Computed values

| Crystal | Space group | Theory | Incompressibility [GPa] | experiment |
|---|---|---|---|---|
| Na2O4SiZn | Pc | DFT-r2SCAN | 85 | - |
| C6Hf2Mo3Ti | P6_3/mcm | DFT-r2SCAN | 307 | - |
| O2V | I4/m | r²SCAN+U | 148 | O2V (monoclinic M1, P21/c): bulk modulus 213 GPa (300 K, high-pressure powder XRD) |
| AsBeIZn | Pna2_1 | r²SCAN+rVV10 | 34 | - |
| In4Se3 | R-3m | r²SCAN+rVV10 | 46 | - |
| BiMgO6SiY | Pc | DFT-r2SCAN | 179 | - |
| Au3CuPa2 | Imm2 | DFT-r2SCAN | 135 | - |
| BHf2N | P-6m2 | DFT-r2SCAN | 231 | - |
| LiB6C | Amm2 | r²SCAN+rVV10 | 204 | - |
| As4CsLaRu4 | P4/mmm | DFT-PBEsol | 67 | - |
| Mg2SeS | P4/mmm | r²SCAN+rVV10 | 74 | - |
| CaSbZr | I4/mmm | r²SCAN+rVV10 | 58 | - |
| Al6Rb7Si6 | Fmmm | DFT-PBEsol | 6 | - |
| As3FrTh2 | P-3m1 | r²SCAN+rVV10 | 51 | - |
| Se2TeZn3 | P3m1 | DFT-r2SCAN | 58 | - |
| AlBaGe | P-6m2 | DFT-r2SCAN | 48 | - |
| C4CoLa3 | C2/m | r²SCAN+rVV10 | 104 | - |
| AgBO2 | P2_1/c | DFT-r2SCAN | 30 | - |
| AgAsCa4Se2 | I4/mmm | r²SCAN+rVV10 | 46 | - |
| AsC3Zr4 | P6_3/mmc | DFT-r2SCAN | 196 | - |
| Au4Li15 | I-43d | DFT-r2SCAN | 30 | - |
| Cu2NiSb2Zn | I2_12_12_1 | r²SCAN+rVV10 | 109 | - |
| Ti7V8SiO28 | P1 | r²SCAN+U | 133 | - |
| Co7Ge2Si16 | R-3m | DFT-r2SCAN | 161 | - |
| KN12Si6Ta3 | P-62m | r²SCAN+rVV10 | 114 | - |
| Cr4GaB4 | Pmmm | DFT-r2SCAN | 184 | - |
| IMn2Pd7 | I4/mmm | DFT-r2SCAN | 49 | - |
| Cs6Sc8O15 | C2/m | DFT (LDA) | 75 | - |
| Ba2Sc2O5 | Ima2 | DFT-r2SCAN | 108 | - |
| AcO4Ta | Cmc2_1 | DFT-r2SCAN | 147 | - |
| MgNNi3 | Pm-3m | DFT-r2SCAN | 189 | - |
| In8P7Sb | F-43m | r²SCAN+rVV10 | 66 | - |